First-principles data

## amorphous InGaZnO₄ with a low mass density of 5.24 g cm⁻³, O atom (bonded to 4 In at 2.10 to 2.36 Å), non-defective cell, melt-quench realization 2
r2SCAN results
remark: such values missed their lab check; a learned potential made the glass
NQCC C_Q for ¹⁷O: 3.12 MHz
quadrupolar asymmetry parameter η_Q: 0.07

## the gas-phase reaction [AlH2(OH)]2 → 2 AlH2(OH)
a collision-limit estimate on ωB97M(2)//PBE0-D3(BJ) results
remark: not checked against measurements
log10 of the upper limit to the high-pressure-limit rate constant (s⁻¹) at 200 °C: -6.0
log10 of the upper limit to the high-pressure-limit rate constant (s⁻¹) at 300 °C: -1.7
log10 of the upper limit to the high-pressure-limit rate constant (s⁻¹) at 400 °C: 1.3

## bare Ru(0001), reaction RuO4 → RuO3* + O* at a full inhibitor layer of butanethiol (bound by BuSH → C4H9S* + ½ H2; 5.7 per nm²), 1.57 nm² cell
rev-vdW-DF2//r2SCAN+rVV10 results
remark: not checked against measurements; the inhibitors move aside, over an unknown barrier
energy change of reaction from isolated reactants to adsorbed products: -2.72 eV

## non-crystalline In–Ga–Zn oxide with [In]:[Ga]:[Zn] = 5:1:6, Zn atom (neighbours O at 1.94, 1.97, 1.97 and 2.10 Å; nearest metal In at 3.05 Å; 2.45 Å from the defect) at interstitial H (charge +1; as a hydroxyl; nearest metals Zn at 2.3 Å, Zn at 2.5 Å, In at 2.5 Å, In at 2.7 Å and In at 2.9 Å)
HSE06 ΔSCF on r2SCAN geometries results
remark: not checked against measurements; a learned potential made the glass; without the cell's charged background, about 0.2 eV higher per unit of positive charge
Zn 2p core-level binding energy shift relative to the Zn average in the defect-free film: 0.66 eV

## GaN(0001), with three F for every four top Ga atoms, reaction Ga* + F* + Hhfac(g) → Ga(hfac)* + HF(g) at a top Ga atom (originally bonded to 3 N and 3 F), 1.40 nm² cell
RPBE//r2SCAN+rVV10 results
remark: not checked against measurements; the polar slab has an unscreened field
energy of reaction for ligand uptake: 0.07 eV

## NbNiTe₅ (Cmcm), lattice constants ordered as a < b < c
r2SCAN results
remark: without dispersion, so weakly bound layers or chains may lie too far apart
unit cell dimension a: 3.712 angstrom
unit-cell edge length b: 13.873 angstrom
cell length c: 15.141 angstrom
expt.: a = 3.656, b = 13.075, c = 15.111 Å (X-ray diffraction, on the paper's own axes)

## gaseous Mg(O2CH)2⁻, doublet, anion of: bis(formato)magnesium
ωB97X-D3(BJ) results
remark: the ion is at best metastable
zero-point energy: 1.272 eV

## an isolated pair of neutral Ga and Bi atoms, lowest electronic state found, relative to the separate atoms
scalar-relativistic CCSD(T) results
remark: not checked against measurements; lacks spin-orbit coupling, which matters here
energy relative to the separated atoms at R = 1.8 Å: 5.048 eV
energy relative to the separated atoms at R = 2 Å: 1.206 eV
energy relative to the separated atoms at R = 2.2 Å: -0.361 eV
energy relative to the separated atoms at R = 2.4 Å: -1.136 eV

## gas-phase reaction CuCl(thf) → CuCl + THF, thf: tetrahydrofuran
a collision-limit estimate on CCSD(T)//PBE0-D3(BJ) results
remark: not checked against measurements
log10 of the upper limit to the high-pressure-limit rate constant (s⁻¹) at 200 °C: -0.5
log10 of the upper limit to the high-pressure-limit rate constant (s⁻¹) at 300 °C: 2.6
log10 of the upper limit to the high-pressure-limit rate constant (s⁻¹) at 400 °C: 4.8

## interstitial oxygen near the interface between amorphous SiO₂ and the underlying amorphous InGaZnO₄, 3.0 Å into the amorphous InGaZnO4 from interface 2, bonded to 1 In + 1 O at charge +1, bonded to 3 In at charge -2, Fermi level at the VBM of amorphous InGaZnO4, against O2 molecules
HSE06 results
remark: one site in one model; includes a wider rearrangement of the stack; not checked against measurements
ΔH_f (q = +1): -0.95 eV
ΔH_f (q = 0): 0.51 eV

## S at the Σ9 (221)[1-10] symmetric tilt grain boundary in fcc Ir, substituting for Ir, 1.13 solute atoms per nm²
r2SCAN + Landauer transport results
remark: this method missed its lab check on pure metals' clean boundaries; may not be converged
segregation-induced change in GB specific resistance: 0.050 fΩ m²
specific resistance (resistance × area): 0.684 fΩ m²
mean probability of electron backscattering at the interface: 57.2 %
G/A (Landauer): 0.8369 ×10¹⁵ S/m²

## bare Pt(111), Ru atom (in C5H5Ru; bonded to 5 C, and to 4 Pt of the surface) of the adsorbed product of the step RuCp2 → Ru(C5H5)* + C5H5*, coverage 0.94 per nm²
RPBE ΔSCF on r2SCAN+rVV10 geometries results
remark: not checked against measurements; the program warned about the relaxation's electronic state; the product may have lower forms; less sure for a transition metal in a compound
core-level Ru 3d5/2 binding-energy shift (relative to Ru bonded to 10 C in gaseous RuCp2, after adding the adsorbate-free surface's work function): -0.46 eV